Computed values

crystal	space group	case	expt.	method	calculated energy band gap [eV]
Rb2GeF4Br2	I4/mmm, tetragonal	-	-	r2SCAN+rVV10	4.4
Sn3PtS6Se2	P3m1, trigonal	+1.2% [11-20] uniaxial strain	-	r2SCAN+D3(BJ)	0.4
CsGeF3	P2_1/m, monoclinic	-	-	mBJ	4.8
LaZnP	Cmcm, orthorhombic	-	-	HSE	0.0
BiTeF	P63mc	-1% biaxial strain in the (0001) plane	-	AM05	1.4
CuO	P42/mmc	-0.8% uniaxial strain along [100]	-	PBEsol+DMFT	2.4
Mo4Pt3Ag	Cmm2, orthorhombic	-	-	sX-LDA	0.0
ScIr2Ga4	R-3m	-	-	r2SCAN+SOC	0.0
NbPt2S6	C2/m, monoclinic	-	-	rVV10	0.0
Ba3In2O6	I4/mmm, tetragonal	-	band gap = 2.8 eV (tetragonal, powder)	M08-SO	4.4
CaInCrF6	P312, trigonal	at the lattice parameters of CaInVF6	-	BLYP	2.2
InGaS2	R3m	-	-	HSE06+D3(BJ)	2.0